Computed values

1. CdSiAs2 [P-4m2]: r2SCAN (remark: without LO-TO splitting) top zone-centre optical mode 422 1/cm
2. Zr$_{2}$MoC$_{2}$N [#164]: PET-OMAD-S (machine-learned potential) (remark: without LO-TO splitting) top zone-centre optical mode 648 1/cm
3. GaSCl [#160]: r²SCAN+D3(BJ) (remark: without LO-TO splitting) top zone-centre optical mode 435 1/cm
4. LaCu$_{2}$Zn$_{2}$ [#139], +2% biaxial strain in the (110) plane: r2SCAN (remark: without LO-TO splitting) top zone-centre optical mode 179 1/cm
5. Ac$_{4}$N$_{2}$O$_{3}$ [#12]: HSE06 (remark: without LO-TO splitting) top zone-centre optical mode 551 1/cm
6. ordered SnS$_{0.25}$Se$_{0.25}$Te$_{0.5}$ [#166], at 3 GPa: PBEsol (remark: without LO-TO splitting) top zone-centre optical mode 203 1/cm
7. KICl2 [P63/mmc]: PBEsol (remark: without LO-TO splitting) top zone-centre optical mode 285 1/cm
8. LiInSeTe [R3m]: PET-OMat-S (machine-learned potential) (remark: without LO-TO splitting) top zone-centre optical mode 317 1/cm
9. ZnSe [R3m]: r2SCAN (remark: without LO-TO splitting) top zone-centre optical mode 243 1/cm; vs lab value: ZnSe (zinc blende, F-43m): highest zone-centre phonon 205 cm⁻¹ (powder, 300 K, Raman scattering)
10. Ta$_{5}$V [#123], -3% uniaxial strain along [110]: r2SCAN (remark: without LO-TO splitting) top zone-centre optical mode 218 1/cm
11. Ag$_{5}$InSb [#123]: PBEsol (remark: without LO-TO splitting) top zone-centre optical mode 156 1/cm
12. KBe$_{4}$As$_{3}$ [#123]: PET-MAD-S 1.6 (machine-learned potential) (remark: without LO-TO splitting) top zone-centre optical mode 538 1/cm
13. ZnP$_{2}$ (zinc diphosphide) [#33]: r2SCAN (remark: without LO-TO splitting) top zone-centre optical mode 474 1/cm
14. GeBi$_{4}$Te$_{7}$ [#164], -1.6% uniaxial strain along [11-20]: rVV10 (remark: without LO-TO splitting) top zone-centre optical mode 140 1/cm
15. InGa3AlAs2Sb3 [Cm], at 6 GPa: PBEsol (remark: without LO-TO splitting) top zone-centre optical mode 364 1/cm
16. CuNbGe [I4/mmm]: PET-OMat-S (machine-learned potential) (remark: without LO-TO splitting) top zone-centre optical mode 262 1/cm